| formula | symmetry | case | functional | remark | result | expt. |
|---|---|---|---|---|---|---|
| KAuC2 | #131 | (001) plane strained biaxially by +2.4%, remaining dimensions unchanged | DFT-PBEsol | - | strain energy 19.20 meV/atom; average in-plane stress (tensile positive) 4.910 GPa | - |
| A15 Mo3Si | #223 | - | DFT-PBEsol | - | formation energy per atom -0.38 eV/atom | formation enthalpy -116.4 kJ/mol (298 K, Knudsen effusion) |
| BaSrO4 | #47 | (1+1) SL | DFT-PBEsol | - | εs 12.2 | - |
| Ti4SnS5Se5 | #156 | - | r2SCAN+rVV10 | - | lowest zone-center optical phonon frequency (negative if imaginary) 15.42 cm⁻¹ | - |
| Hf2CrN3 | #71 | - | DFT-HSE06 | - | volume per atom 11.0 Å^3/atom | - |
| V5Ir | #65 | - | DFT-r2SCAN | - | near-Fermi-level density of states (DOS, window half-width ≈ 0.2 eV) 0.727 states/eV per atom; direction-averaged ωp 5.204 eV; ρ × λ (directional average) 8.887 10⁻¹⁶ Ω m² | - |
| Cs3RbTe2 | #115 | - | vdW-DF3-opt1 | - | formation energy per atom -1.07 eV/atom | - |
| KInSi2O6 | #15 | - | DFT-HSE06 | doubtful | reciprocal of the direction-averaged inverse hole effective mass 2.663 m_0 | - |
| InGa4PAs4 | R3m | at 2 GPa | DFT-HSE06 | - | calculated lowest direct bandgap 1.072 eV | - |
| B4N3As | P3m1 | +2.4% biaxial strain in the (0001) plane | DFT-PBEsol | - | calculated Eg 0.00 eV | - |
| Li3Tl | Fm-3m | -0.5% biaxial strain in the (111) plane | DFT-r2SCAN | - | lowest zone-center optical phonon frequency (negative if imaginary) 182.9 cm⁻¹ | - |
| HfTiN2O | #107 | - | DFT-PBEsol | - | G_VRH 43.27 GPa; modulus of elasticity (Hill average) 119.7 GPa; C11 209.9 GPa; C12 159.2 GPa; C13 131.9 GPa | - |
| Mg3V2O8 | #64 | +1% (100) biaxial strain | r2SCAN+rVV10 | - | strain energy 1.761 meV/atom; average in-plane stress (tensile positive) 2.567 GPa | - |
| HgAlSbTe | #160 | - | DFT-r2SCAN | - | reciprocal of the direction-averaged inverse hole effective mass 0.118 m_0 | - |
| Cd2InPN4 | Pmn21 | on the lattice of Mg2InPN4 | DFT-PBEsol | without LO-TO splitting | ω_max(Γ) 1014 cm⁻¹ | - |
| RhTeS2 | C2/m | - | N12 | - | bulk modulus B0 96 GPa | - |
| Cu2Ga2SeTe3 | #5 | -3.6% (001) biaxial strain | DFT-PBEsol | - | strain energy 20.09 meV/atom; average in-plane stress (tensile positive) -3.593 GPa | - |
| Hf2CN4 | #164 | - | PBE0 | - | calculated lowest direct bandgap 4.638 eV | - |
| K2PbSeTe | P21/m | - | DFT-PBEsol | - | εs 10.1 | - |
| NbNiPt2 | Pmmn | - | BLYP | - | near-Fermi-level density of states (DOS, window half-width ≈ 0.2 eV) 0.525 states/eV per atom | - |
| Ir5Pt | #65 | - | DFT-PBEsol | - | θD from the mean sound velocity 415.6 K | - |
| SICl | #1 | same cell size and shape as SeICl | r2SCAN+D3(BJ) | - | lowest zone-center optical phonon frequency (negative if imaginary) 31.06 cm⁻¹ | - |
| PbRuTeO6 | #149 | P = 2.5 GPa | MACE-MPA-0 (machine-learned potential) | without LO-TO splitting | ω_max(Γ) 582 cm⁻¹ | - |
| ZrP2 | #191 | - | DFT-r2SCAN | without LO-TO splitting | ω_max(Γ) 230 cm⁻¹ | - |
| Cd5Se3Te2 | #44 | same cell size and shape as Hg5Se3Te2 | SevenNet-0+D3(BJ) (machine-learned potential) | without LO-TO splitting | ω_max(Γ) 172 cm⁻¹ | - |
| W6PtAl | #200 | same cell size and shape as Nb6PtAl | DFT-PBEsol | - | near-Fermi-level density of states (DOS, window half-width ≈ 0.2 eV) 0.484 states/eV per atom | - |
| InGa4P4Sb | Cm | - | PBEsol+D3(BJ) | doubtful: it includes the strain energy of another functional's geometry | formation energy per atom -0.23 eV/atom | - |
| 3R-MoSSe | R3m | +1.5% biaxial strain in the (0001) plane | HSE06+D3(BJ) | - | calculated Eg 1.08 eV | MoSSe (P3m1): optical gap 1.78 eV (film, 1 layer, 0 K, photoluminescence of the neutral exciton) |
| LiScAuAl | #216 | - | WC | - | conduction-band effective mass 0.80 m_0 | - |
| BeLi2Cl4 | I-42m | - | TM | - | volume per atom 20.6 Å^3/atom | - |
| Mn2Co3Al | Cmmm | - | DFT-HSE06 | - | net magnetization 2.08 Bohr magnetons per atom | - |
| Rb2AgAuS2 | #187 | - | vdW-DF2 | - | calculated Eg 0.00 eV | - |